Simulation summary

crystal	symmetry	system	method	cell volume per atom [Å³ per atom]	measured
zinc-blende cadmium sulfide	F-43m, No. 216	+3% (001) biaxial strain	r2SCAN+D4	25	unstrained CdS (F-43m): volume = 24.81 Å³/atom (diffraction)
CaAgZn intermetallic	C2/m, No. 12	-	PET-OMAD-S (machine-learned potential)	21	-
body-centered cubic gold	-	-	PET-MAD-S 1.6 (machine-learned potential)	18	Au (Fm-3m): volume = 16.88 Å³/atom (293 K, diffraction)
Mg2Cu3O5 (magnesium copper oxide)	Imm2, No. 44	-	r2SCAN	11	-
MgHgTe2	R-3m	-	PBEsol	27	-
Ce3Sn intermetallic	Pm-3m, No. 221	-	PBEsol	26	volume = 29.90 Å³/atom (diffraction)
Al2SeS	P-6m2, No. 187	+2.4% (0001) biaxial strain	CHGNet 0.3.0+D3(BJ) (machine-learned potential)	22	-
PbSnTe2 (lead tin telluride)	Pmma, No. 51	+1% (001) biaxial strain	optB88-vdW	36	-
silica	Fd-3m, No. 227	-	PBE	17	volume = 15.04 Å³/atom (diffraction)
Nb2IrCo intermetallic	P4/mmm, No. 123	-	MACE-MPA-0 (machine-learned potential)	15	-
W2CrO9 (tungsten chromium oxide)	Cmmm, No. 65	-	PBE	15	-
Ge7C	R3, No. 146	-	SevenNet-l3i5 (machine-learned potential)	19	-
willemite-II silicon nitride	-	under 1.5 GPa	GFN1-xTB (tight binding)	10	Si3N4 (P63/m) at ambient pressure: volume = 10.39 Å³/atom (200 K, diffraction)
HfTaC2 (hafnium tantalum carbide)	P4/mmm, No. 123	under 10 GPa	r2SCAN	11	-
WMoN2 (tungsten molybdenum nitride)	P3m1, No. 156	P3m1-type order, 12% pairs of dissimilar atoms	LDA	10	-
GeRuSe4	Cmmm, No. 65	under 1 GPa	PBE	22	-
TaNbC2 (tantalum niobium carbide)	Fd-3m, No. 227	-	PBE	11	-
hexagonal potassium antimonide	-	under 4 GPa	vdW-DF2	36	K3Sb (P63/mmc) at ambient pressure: volume = 42.02 Å³/atom (diffraction)
AlB3P4	P-43m, No. 215	-	LDA	13	-
WSeTe	P-6m2, No. 187	+2% (0001) biaxial strain	PET-OMat-S+D3(BJ) (machine-learned potential)	23	-
NiPt intermetallic	R-3m, No. 166	-	SevenNet-0 (machine-learned potential)	14	-
ZrTiN2 (zirconium titanium nitride)	P4/mmm, No. 123	-	vdW-DF-cx	11	-
rock-salt InN	Fm-3m	-	PBE	13	InN (P63mc): volume = 15.39 Å³/atom (diffraction)
B2 CoFe	Pm-3m	at 3 GPa	r2SCAN+rVV10	11	CoFe (Pm-3m) at ambient pressure: volume = 11.66 Å³/atom (diffraction)